DFT results

* Cr-Au compound CrAu$_{4}$ (I4/m), spins up-up-down: AM05+SOC density of states within about 0.4 eV of the Fermi energy 0.514 states/eV per atom, highest spin magnetic moment among all atomic sites 3.506 Bohr magnetons, maximum magnitude of the site-projected orbital moment 0.036 Bohr magnetons, E − E(FM start) -23.68 meV per Cr atom; vs experiment: CrAu4 (Au4X structure, I4/m): ordered moment = 3.2 μB (for Cr, literature magnetic measurement)
* Pt-Au-Ni-Ga compound PtAuNiGa (P4/nmm): mBEEF (remark: doubtful: it includes the strain energy of another functional's geometry) E$_{f}$ -0.33 eV atom⁻¹
* MnTe2 (Cmce): DFT-LDA volume per atom 23.1 Å³/atom; vs experiment: MnTe2 (Pa-3): volume = 27.89 Å³/atom (diffraction)
* W-Os compound W$_{6}$Os$_{7}$ (R-3m), on the lattice of W6Fe7: DFT (PBEsol) theoretical E$_{gap}$ 0.00 eV
* CoNi4Cu4In3 (P3m1), at 3 GPa: DFT (PBEsol) density of states within about 0.4 eV of the Fermi energy 0.704 states/eV per atom, spin polarisation in the vicinity of the Fermi level -35.39 %, highest spin magnetic moment among all atomic sites 1.633 Bohr magnetons
* niobium zinc germanide (NbZn$_{2}$Ge) (P4/mmm): optB88-vdW E$_{f}$ -0.10 eV atom⁻¹
* yttrium palladium silicide (YPdSi) (P6$_{3}$/mmc): PET-OMat-S (machine-learned potential) bulk elastic modulus 90 GPa
* Ta-V compound Ta$_{5}$V$_{2}$ (R-3m): PET-OMat-S (machine-learned potential) C44 33.01 GPa, Poisson's ratio (Hill) 0.418, isotropic aggregate V$_{P}$ 3.970 km s⁻¹, polycrystalline transverse sound velocity 1.492 km s⁻¹, Debye temperature Θ$_{D}$ from the average sound velocity 196.1 K
* In$_{5}$AlP$_{5}$Sb (Pmm2), -1% uniaxial strain along [100]: DFT (PBEsol) (remark: doubtful: the gap is so narrow that the bands may be inverted) electron effective mass 0.05 m0
* scandium nitride (Sc$_{2}$N$_{3}$) (P-3m1): r2SCAN meta-GGA lowest ω$_{opt}$(Γ) (< 0 if imaginary) -133.6 cm-1
* iron monosulfide (P-6m2), on the lattice of TiS: PET-OMat-S (machine-learned potential) bulk elastic modulus 30 GPa; vs experiment: unstrained FeS (phase not stated): bulk modulus = 73 GPa
* manganese palladium antimonide (MnPdSb$_{4}$) (P2/m), spins 90° spiral: DFT (PBEsol) (remark: doubtful) E − E(FM start) 13.01 meV per Mn atom